Computed values

According to HSE06, Ba2CdTeO6 (Fm-3m) has a theoretical least direct gap of 2.97 eV, a density of 6.94 g/cm³ and an energy above competing phases of -59 meV/atom. Experimentally, Ba2CdTeO6 (I4/m) has a band gap of 3.3 eV (powder, diffuse reflectance).
According to r²SCAN, monoclinic Lu(SeO₃)F (P2₁/m) has a theoretical least direct gap of 4.47 eV.
At the HSE06 level, rhombohedral AlRhO₃ (R3m) shows a theoretical least direct gap of 3.89 eV.
According to HSE06, rhombohedral KTlF₂ (R-3m) has a theoretical least direct gap of 4.64 eV.
At the HSE06 level, alpha-Bi₂O₂(SeO₃) shows a theoretical least direct gap of 4.42 eV, a theoretical band gap with spin-orbit coupling of 3.78 eV, a density of 7.24 g/cm³ and an energy above competing phases of -48 meV/atom.
According to HSE06, delafossite AuAlO₂ (R-3m) has a theoretical least direct gap of 2.71 eV.
According to HSE06, trigonal Pt₄SnSe₆ (P3m1) has a theoretical least direct gap of 1.45 eV and a density of 8.43 g/cm³.
At the HSE06 level, tetragonal Li₂TiF₆ (lithium hexafluorotitanate) (P4₂/mnm) shows a theoretical least direct gap of 6.79 eV.